DFT results

| Formula | Space group | Case | Theory | Remark | Atomic volume [A^3/atom] | measured |
|---|---|---|---|---|---|---|
| tetragonal Al1 Ba1 Ga2 Zn1 | I-4m2, No. 119 | under uniaxial strain of -1% in the [001] direction | r2SCAN+SOC | - | 22.0 | - |
| tetragonal Ba2 Lu2 O5 | P4/mmm, No. 123 | P = 12 GPa | r2SCAN-L | - | 15.6 | - |
| Ni3InSn2 | P6/mmm | -3% biaxial strain in the (0001) plane | DFT (PBEsol) | - | 16.1 | - |
| hexagonal Cl2 I1 Rb1 | P6_3/mmc, No. 194 | - | r2SCAN+D3(BJ) | - | 45.6 | - |
| tetragonal Cu2 P4 Si1 Sn1 | I-4, No. 82 | - | BEEF-vdW | - | 20.1 | - |
| Ti5Ir | Cmmm | - | hybrid DFT (HSE06) | - | 16.1 | - |
| orthorhombic NaBF4 | - | P = 3 GPa | PBE0 | - | 11.2 | NaBF4 (Cmcm) at ambient pressure: volume 12.11 Å³/atom (diffraction) |
| Ag3CuAl2 | P3m1 | - | PET-OMAD-S (machine-learned potential) | - | 15.6 | - |
| trigonal F3 Lu1 | P-3m1, No. 164 | - | DFT (r2SCAN) | - | 13.8 | - |
| Ag2TiCrS4 | P2/m | - | MACE-MPA-0 (machine-learned potential) | - | 19.7 | - |
| monoclinic S2 Se1 Te2 Zn5 | Cm, No. 8 | (001)-plane biaxial strain: -2% | DFT (r2SCAN) | - | 23.0 | - |
| rhombohedral Hf1 O3 Zn1 | R3c, No. 161 | - | vdW-DF3-opt2 | - | 11.7 | - |
| orthorhombic Ga1 Sc1 Zr4 | Cmmm, No. 65 | - | HSE12s | - | 22.1 | - |
| TiNi2Al3 | P4/mmm | - | GAM | - | 13.3 | - |
| rhombohedral Ag1 Ca2 Mg3 | R-3m, No. 166 | - | optPBE-vdW | - | 26.1 | - |
| Ru3Zn | P4/mmm | - | hybrid DFT (HSE06) | - | 13.4 | - |
| monoclinic wolframite-type CuWO4 | P2/c, No. 13 | (010)-plane biaxial strain: +2% | PET-OMat-S (machine-learned potential) | not the ground state | 11.7 | unstrained CuWO4 (P-1): volume 11.02 Å³/atom (diffraction) |
| tetragonal Ga1 Mg1 Pd2 Sr1 | I-4m2, No. 119 | - | hybrid DFT (HSE06) | - | 21.2 | - |
| monoclinic Fe1 P1 Te1 | P2_1/c, No. 14 | - | hybrid DFT (HSE06) | - | 16.3 | - |
| orthorhombic Ca1 F6 Pb2 | Immm, No. 71 | - | r2SCAN+rVV10 | - | 15.8 | - |
| orthorhombic Ag1 Ba1 Se3 Y1 | Cmcm, No. 63 | - | PET-MAD-S 1.6+D3(BJ) (machine-learned potential) | - | 26.7 | volume 26.36 Å³/atom (diffraction) |
| tetragonal Au1 Hf1 Pt2 | I4/mmm, No. 139 | (001)-plane biaxial strain: +1% | r2SCAN+D3(BJ)-ATM | - | 16.7 | - |
| monoclinic Cu2 Mg1 S1 Se3 Si1 | Cm, No. 8 | - | MACE-MPA-0 (machine-learned potential) | - | 21.7 | - |
| tetragonal B1 Ge2 Ru2 Sr1 | P4/mmm, No. 123 | - | SOGGA | - | 16.0 | - |
| Cd2MgS3 | P63mc | - | r2SCAN+rVV10 | - | 24.2 | - |
| monoclinic Ga2 In2 S3 Se1 | Cm, No. 8 | (100)-plane biaxial strain: +2% | rVV10 | - | 26.4 | - |
| tetragonal Ag1 Cu1 Sc2 Se4 | I-42m, No. 121 | under uniaxial strain of +1.5% in the [001] direction | PET-OMAD-S (machine-learned potential) | - | 25.0 | - |
| triclinic As1 S1 Si1 | P-1, No. 2 | - | vdW-DF3-opt1 | - | 22.6 | - |
| rhombohedral C1 Cd1 N2 | R-3m, No. 166 | under uniaxial strain of +1.5% in the [1-100] direction | DFT (PBEsol) | - | 13.2 | unstrained C1 Cd1 N2 (R-3m): volume 13.10 Å³/atom (diffraction) |
| SrSnWO6 | P312 | - | vdW-DF2 | - | 15.5 | - |
| trigonal Al1 In2 N3 | P-3m1, No. 164 | P = 6 GPa | DFT (r2SCAN) | - | 10.9 | - |
| rhombohedral B1 Ga4 P4 Sb1 | R3m, No. 160 | P = 6 GPa | DFT (r2SCAN) | - | 18.8 | - |